At the r2SCAN level, BeCdZnTe2Se in C2 (remark: without LO-TO splitting) shows a maximum zone-center phonon frequency (no LO-TO splitting) of 460 cm-1.
According to PBEsol, stannite Cu2HgSnTe4 has a wavenumber of the lowest-lying optical phonon at the Brillouin zone centre (negative if imaginary) of 36.15 cm-1.
At the r2SCAN level, SnZn4Te5 in P3m1 (remark: without LO-TO splitting) shows a maximum zone-center phonon frequency (no LO-TO splitting) of 188 cm-1.
According to PET-OMAD-S (machine-learned potential), monoclinic HfO2 in P21/c has a Voigt–Reuss–Hill shear modulus of 100.3 GPa, an isotropic Young's modulus in the Voigt–Reuss–Hill (VRH) scheme of 257.0 GPa, a Poisson's ratio νH in the Hill approximation of 0.281, a polycrystalline longitudinal sound velocity of 5.656 km s⁻¹, an isotropic aggregate VS of 3.123 km s⁻¹ and an elastic-constant Debye temperature TD of 461.4 K. Measurements on it find a shear modulus of 109.2 GPa (powder, sonic resonance at room temperature), a Young's modulus of 240 GPa (monoclinic, 298 K) and a Debye temperature of 484 K (polycrystal, from elastic constants, from sonic-resonance elastic moduli). Measurements on HfO2 (phase not stated) find a Poisson's ratio of 0.2.
At the vdW-DF3-opt1 level, BePbS2 in Pmc2_1 (remark: doubtful) shows a hole conductivity effective mass (directional harmonic mean) of 0.717 m0.
At the HSE06 level, LaAgSi in I4_1md (-2.4% biaxial strain in the (001) plane) shows a wavenumber of the lowest-lying optical phonon at the Brillouin zone centre (negative if imaginary) of 67.94 cm-1.
At the PBEsol level, Ta3NbCo4Ge4 in P-43m (remark: without LO-TO splitting) shows a maximum zone-center phonon frequency (no LO-TO splitting) of 319 cm-1.
According to r2SCAN+D3(BJ)-ATM+SOC, YRhC2 in Amm2 (-1% uniaxial strain along [010]) has a V/N of 13.2 Å3/atom.
At the r2SCAN level, ordered CaCd0.5Zn1.5Se3 in P3m1 shows a V/N of 27.5 Å3/atom.
At the HISS level, K4SiGeP4 in I222 (+2% uniaxial strain along [001], other dimensions held) shows a computed Eg (direct) of 2.527 eV.
At the LDA level, Cs2SnCl4Br2 in I4/mmm shows a V/N of 29.5 Å3/atom.
At the HSE06 level, CaAg2GeS4 in I222 (+1.5% uniaxial strain along [100]) shows a maximum first-shell Ca–neighbour separation r_max of 2.888 Å.
At the r2SCAN+SOC level, La4Pd3O8 in I4/mmm (+1.6% biaxial strain in the (001) plane, other dimensions held) shows a computed energy gap of 0.00 eV.
According to r2SCAN, BaAu2Sn2 in I4/mmm (remark: without LO-TO splitting) has a maximum zone-center phonon frequency (no LO-TO splitting) of 136 cm-1.
At the HSE06 level, Rb2NbCl3F in Immm shows a V/N of 26.2 Å3/atom.
According to rigid-ion Morse (force field), Al2ZrO5 in Cmcm has a Voigt–Reuss–Hill shear modulus of 76.10 GPa, an isotropic Young's modulus in the Voigt–Reuss–Hill (VRH) scheme of 202.6 GPa, a Poisson's ratio νH in the Hill approximation of 0.331, a polycrystalline longitudinal sound velocity of 8.508 km s⁻¹, an isotropic aggregate VS of 4.273 km s⁻¹ and an elastic-constant Debye temperature TD of 637.4 K.
At the HSE06 level, delafossite YCuO2 in R-3m (+1.5% shear strain between [11-20] and [1-100]) shows a computed energy gap of 3.92 eV. As measured, unstrained YCuO2 (phase not stated) has an optical gap of 3.5 eV.
At the r2SCAN level, silicon(IV) oxide in C222_1 (at 2 GPa) shows a bulk elastic modulus of 30 GPa. Measurements on SiO2 (amorphous, fused silica) at ambient pressure find a bulk modulus of 36.6 GPa.
At the HSE06+D3(BJ) level, CuNCO in Cmcm shows a formation energy of 0.42 eV per atom.
At the PBEsol level, Zr6C5 in C2/m (remark: without LO-TO splitting) shows a maximum zone-center phonon frequency (no LO-TO splitting) of 639 cm-1.
At the PET-OMat-S (machine-learned potential) level, ordered Cs2CaTe0.5S1.5 in Cm shows a max. Γ phonon freq. (computed cell) of 283.6 cm-1 and an excess enthalpy over a mechanical mixture of Ibam Cs2CaTe2 and Ibam Cs2CaS2 of 4.480 meV atom⁻¹.
At the MACE-MPA-0 (machine-learned potential) level, Cr2MoVN4 in P3m1 (+2.4% biaxial strain in the (0001) plane) shows an energy difference ΔE with respect to the unstrained lattice of 15.97 meV atom⁻¹ and a direction-averaged in-plane stress σip (positive for tension) of 11.34 GPa.
At the PBEsol level, InVO4 in Cmcm (+1.6% uniaxial strain along [100]) shows a computed Eg (direct) of 3.095 eV.
At the HSE06 level, WZr2S3Se3 in P3m1 shows an average DOS within approximately ±0.2 eV of the Fermi level of 0.172 states/eV per atom.